| Crystal | Symmetry | System | Theory | Remark | Result | measured |
|---|---|---|---|---|---|---|
| orthorhombic Ti-Ag compound TiAg2 | Cmcm | - | HSE06 | not the ground state | magnetization M 0.3 μB/atom | - |
| rhombohedral Ge2AlTaO6 | R-3m | - | MACE-MPA-0 (machine-learned potential) | - | formation energy -2.2 eV per atom | - |
| ilmenite lithium metaniobate | - | (0001) biaxial strain, ε = +0.5% | r2SCAN | without LO-TO splitting | highest optical phonon frequency at Γ 785 cm^-1 | unstrained LiNbO3 (R-3): highest zone-centre phonon = 738 cm⁻¹ (powder, Raman scattering) |
| monoclinic lead tin mercury telluride (Pb3Sn2HgTe6) | C2/m | - | LDA (VWN) | - | electronic DOS in a window of about ±0.4 eV centered on the Fermi energy 0.306 states/eV per atom | - |